DFT results

With PBE+U, we obtain for monoclinic Mn2Cu3NiO6 [#12] a magnetic moment of 0.75 μB per atom. With DFT (r2SCAN), we obtain for Rb2Li3CoO4 [Ibam] a magnetic moment of 0.00 μB per atom. Calculations on rhombohedral Ta3Co8Al [#160] with DFT-PBE yield a magnetic moment of 0.28 μB per atom. With SCAN, we obtain for orthorhombic FeCoPtNi [#47] (under biaxial strain of +0.8% in the (001) plane) a magnetic moment of 1.55 μB per atom. As measured, unstrained FeCoPtNi (alloy, Fm-3m) has a saturation moment per atom of 1.452 μB (50 K, isothermal magnetization). With DFT-PBE, we obtain for Heusler MnFe2Al [Fm-3m] (remark: not the ground state) a magnetic moment of 0.50 μB per atom. Experimentally, it has a saturation moment per atom of 0.395 μB (L2_1). Calculations on cubic Fe4N [#221] (+0.5% uniaxial strain parallel to [001]) with DFT-PBE yield a magnetic moment of 2.04 μB per atom. When unstrained Fe4N (Pm-3m) is measured, the saturation moment per atom is 1.78 μB. With AM05, we obtain for trigonal MoZrCrN3 [#156] (at the lattice parameters of HfZrCrN3) a magnetic moment of 0.00 μB per atom. With DFT (r2SCAN), we obtain for SrLa2Cr2O7 [I4/mmm] a magnetic moment of 0.00 μB per atom. With DFT-PBE, we obtain for CrMoC2 [R-3m] (+2% biaxial strain in the (0001) plane, other dimensions held) a magnetic moment of 0.44 μB per atom. With PW91, we obtain for tetragonal FeF2 [#136] a magnetic moment of 0.00 μB per atom. As measured, FeF2 (amorphous) has a saturation moment per atom of 1.3 μB (film, approximate; saturated at high field, below 21 K, magnetization). Calculations on monoclinic V11ReB8 [#10] with DFT-PBE yield a magnetic moment of 0.00 μB per atom. Calculations on cubic PtFe [#221] (at the lattice parameters of MnFe) with DFT-PBEsol yield a magnetic moment of 1.13 μB per atom. As measured, unstrained PtFe (L1_0, P4/mmm) has a saturation moment per atom of 1.7 μB (approximate value, magnetometry). Calculations on H4FeO2Cl2 [C2/m] (+1.5% biaxial strain in the (010) plane) with hybrid DFT (HSE06) yield a magnetic moment of 0.44 μB per atom. Experimentally, unstrained H4FeO2Cl2 (C2/m) has a saturation moment per atom of 0.4722 μB (in a saturating field, 4 K, static-field magnetization). Calculations on tetragonal TiNbO4 [#119] (under biaxial strain of -1.2% in the (001) plane) with rSCAN yield a magnetic moment of 0.12 μB per atom. With DFT-PBEsol, we obtain for tetragonal Fe5Rh4Ni [#83] a magnetic moment of 2.02 μB per atom. Calculations on rhombohedral CaLu2CrO6 [#148] with LAK yield a magnetic moment of 0.20 μB per atom. Calculations on RuCo5 [Amm2] (+3% biaxial strain in the (100) plane) with WC yield a magnetic moment of 1.15 μB per atom. With DFT (r2SCAN), we obtain for ZnCr2Mn2O8 [Cmce] a magnetic moment of 0.92 μB per atom. With DFT-PBEsol, we obtain for Fe5Ni3 [Cmmm] a magnetic moment of 1.91 μB per atom. In experiments on Fe0.625Ni0.375 (alloy), the saturation moment per atom is 1.914 μB (2 K, mean moment, mainly fcc). Calculations on tetragonal CdFeTe2 [#115] with DFT-PBEsol yield a magnetic moment of 0.00 μB per atom. With PBE+U, we obtain for rhombohedral CdCo3O4 [#167] a magnetic moment of 0.00 μB per atom. With DFT-PBE, we obtain for rhombohedral Li2V3NbO8 [#166] a magnetic moment of 0.40 μB per atom. With DFT-PBE, we obtain for NiAs-type MnAs a magnetic moment of 1.45 μB per atom. In experiments on MnAs (P63/mmc), the saturation moment per atom is 1.7 μB (NiAs type, 0 K). With DFT-PBE, we obtain for a sheet of CoCl2 (+4% uniaxial strain along a shortest lattice vector, other dimensions held) a magnetic moment of 1.00 μB per atom.